First-principles data

HSE03 gives a (11-20)-oriented surface of AlInZnO4 [R3m, No. 160] (8.2 Å thick film) an EA of 4.0 eV.
HSE06@PBE gives a (110)-oriented surface of NbNO [I41md, No. 109] (7.0 Å thick film) a calculated bandgap energy of 3.4 eV. As measured, NbNO (P21/c) has an optical gap of 2.1 eV (at an unstated temperature, on a film).
r²SCAN gives a (010)-oriented surface of NiFeB2 [Pmc21, No. 26] (3.9 Å thick film) (remark: doubtful) a work function of 5.3 eV.
r²SCAN predicts that a (101)-oriented surface of CuO [P42/mmc, No. 131] (10.1 Å thick film) (remark: doubtful: it includes the strain energy of another functional's geometry) has a surface energy γ of 0.8 J/m^2.
PBE gives WVN2 [Imm2, No. 44] an a of 2.826 Å, a lattice parameter b of 5.517 Å, a lattice constant c of 4.875 Å, a mass density of 11.48 g/cm³, an average distance from each atom to its closest neighbor of 2.124 Å and a minimum interatomic distance of 2.121 Å.
PBEsol gives AlGa2SbAs2 [Imm2, No. 44] an a of 4.118 Å, a lattice parameter b of 4.119 Å and a lattice constant c of 17.49 Å.
PET-MAD-S 1.6 (machine-learned potential) gives PdTiGe [P-62m, No. 189] an average volume per atom of 16 A^3/atom. In the lab, it shows a volume of 15.52 Å³/atom (293 K, diffraction).
PBEsol predicts that the Pb_{Nb} defect (next to 2 C and 4 N) in Nb2Hf2CN3 [Pm, No. 6] (site fraction 1/8) has a near-Fermi-level density of states (DOS, window half-width ≈ 0.4 eV) of 0.260 states/eV per atom.
HSE06@PBE gives a (11-20)-oriented surface of CaFCl [P63/mmc, No. 194] (3.9 Å thick film) an E_vac − E_VBM of 9.3 eV.
PBEsol predicts that MnP-type VS has a near-Fermi-level density of states (DOS, window half-width ≈ 0.2 eV) of 0.939 states/eV per atom.
PBEsol gives the (010) surface of GeSn2N4 [P21/m] (6.6 Å film) a calculated bandgap energy of 0.4 eV.
LAK gives the (110) surface of SiSn [F-43m] (6.4 Å film, hydrogen-capped) (remark: doubtful: it includes the strain energy of another functional's geometry) a surface energy referenced to the bulk and molecular H2 of 0.216 J/m^2.
AM05 gives Ge substituting for P (next to 1 Al and 3 In) in In3AlP2As2 [R3m] (12.5% Ge) (remark: doubtful: the moment doesn't fit the electron count, so bands are partly filled on this k-mesh) a total magnetization of the cell of 0.528 μ_B and a max. atomic spin moment ms of 0.135 μ_B.
PBE+D3 predicts that the (11-20) surface of InGaAsSb [P3m1] (6.4 Å film) has an EA of 4.5 eV.
r²SCAN gives N substituting for O in LiCrO2 [C2/m] (1 in 16) (remark: doubtful: it includes the strain energy of another functional's geometry) a substitutional energy of 4.1 eV.
PBE gives Nb4W2TaMo3 [Amm2] an average volume per atom of 17 A^3/atom.
PBEsol gives Al2Ga3In3P8 [C2, No. 5] a reciprocal of the direction-averaged inverse hole effective mass of 0.207 m₀.
PBE+D4 predicts that the (110) surface of AlN [Fm-3m] (4.3 Å film) has a calculated bandgap energy of 0.0 eV. Experiment gives bulk AlN (wurtzite, P63mc) a band gap of 6.0 eV (300 K).
vdW-DF-cx gives a (11-20)-oriented surface of Ga2AsBi [R3m, No. 160] (8.5 Å thick film) an E_vac − E_VBM of 4.3 eV.
PBEsol gives a (110)-oriented surface of TaTiSi4 [F222, No. 22] (4.1 Å thick film) (remark: doubtful) a near-Fermi-level density of states (DOS, window half-width ≈ 0.2 eV) of 0.688 states/eV per atom.
PBEsol predicts that a (0001)-oriented surface of Ni9Fe2Mn [P-3m1, No. 164] (18.2 Å thick film) has an average distance from each atom to its closest neighbor of 2.449 Å, a film thickness (nucleus to nucleus) of 16.09 Å and a minimum interatomic distance of 2.423 Å.
PBE gives a (110)-oriented surface of rutile-type SiO2 (6.0 Å thick film) a surface energy γ of 0.8 J/m^2. Experiment gives SiO2 (phase not stated) a mean surface energy of 0.287 J/m² (surface free energy in vacuo).
PBE+D3 predicts that the V_{Ga}^{0} defect (site 3 of 4) in a sheet of Ga4In2SeS5 (supercell of 36 atoms) has a work function of 5.6 eV.
PBEsol predicts that Ga3CaSr2Ge3H3 [R3, No. 146] has an average volume per atom of 18 A^3/atom.
r²SCAN gives a (010)-oriented surface of NiPdGeSi [Pmn21, No. 31] (17.2 Å thick film) a surface energy γ of 1.5 J/m^2.
PBE+D3(BJ) predicts that a 2D sheet of Bi2Sb2Se3Te3 [Pm, No. 6] (1-layer slab) has a calculated lowest direct bandgap of 1.128 eV.
LDA predicts that the Sb_{Ti} defect in a sheet of TiTe2 (14.3% Sb doping) has a thickness between the outermost atoms of 3.497 Å, an average distance from the dopant site to its 6 nearest neighbors of 2.951 Å and a change in the in-plane area per atom of 5.375 %.
PBEsol gives ordered Ge0.2Si0.8 [C2, No. 5] an a of 12.24 Å, a lattice parameter b of 5.475 Å and a lattice constant c of 8.656 Å.
PBEsol predicts that the Sr_{i}^{0} defect in PbSb2O6-type SrSb2O6 [P-31m, No. 162] (supercell of 27 atoms) has a calculated widest DOS gap near the Fermi level EF of 1.756 eV and a calculated highest occupied to lowest unoccupied eigenvalue gap of 1.159 eV. Experiment gives undoped SrSb2O6 (P-31m) a band gap of 5.0 eV (powder, optical).
LDA predicts that Ti substituting for Zr in ZrBr3 [P63/mcm] (1 in 6) has a total magnetization of the cell of 0.724 μ_B and a max. atomic spin moment ms of 0.592 μ_B.
PBE gives a (010)-oriented surface of ordered NbAs0.5P0.5 [Pc, No. 7] (9.6 Å thick film) an average distance from each atom to its closest neighbor of 2.516 Å, a film thickness (nucleus to nucleus) of 8.811 Å and a minimum interatomic distance of 2.397 Å.
PBE gives the Te_{S} defect (site 2 of 2) in Mg3S2Se [P3m1, No. 156] (site fraction 1/8) (remark: doubtful: it includes the strain energy of another functional's geometry) a substitutional energy of 1.4 eV.